Crystal & Space group & Case & experiment & Functional & Result \\
\hline
Ca$_{4}$TeSeF$_{4}$ & Cmmm & (001) biaxial strain, ε = +1% & - & HSE & calculated lowest direct bandgap 3.195 eV; strain energy 1.186 meV per atom; half-trace of the in-plane stress tensor (compression negative) 1.004 GPa \\
monoclinic zirconia & P2$_{1}$/c & pressurized to 15 GPa & ZrO2 (monoclinic, P21/c) at ambient pressure: smallest direct gap 5.3 eV (electron energy loss spectroscopy) & revTPSS & calculated lowest direct bandgap 4.375 eV \\
LiTaIrAl & F$\bar{4}$3m & - & - & r2SCAN50 & calculated lowest direct bandgap 4.194 eV \\
KTlI$_{2}$ & R3m & uniaxial strain ∥ [11$\bar{2}$0]: +3% & - & HSE & calculated lowest direct bandgap 3.601 eV; strain energy 1.308 meV per atom; uniaxial stress (tension positive) 0.304 GPa \\
LiTiRhPb & F$\bar{4}$3m & uniaxial strain ∥ [001]: +0.5% & - & GLLB-SC & calculated lowest direct bandgap 1.876 eV \\
SrPdPt2O6 & Cmmm & - & - & HSE & calculated lowest direct bandgap 1.629 eV \\
CsCd2GaSe4 & I-42m & - & - & DD-r2SCANH & calculated lowest direct bandgap 1.372 eV \\
LuHTeSe & Pm & - & - & HSE06+D3 & calculated lowest direct bandgap 2.087 eV \\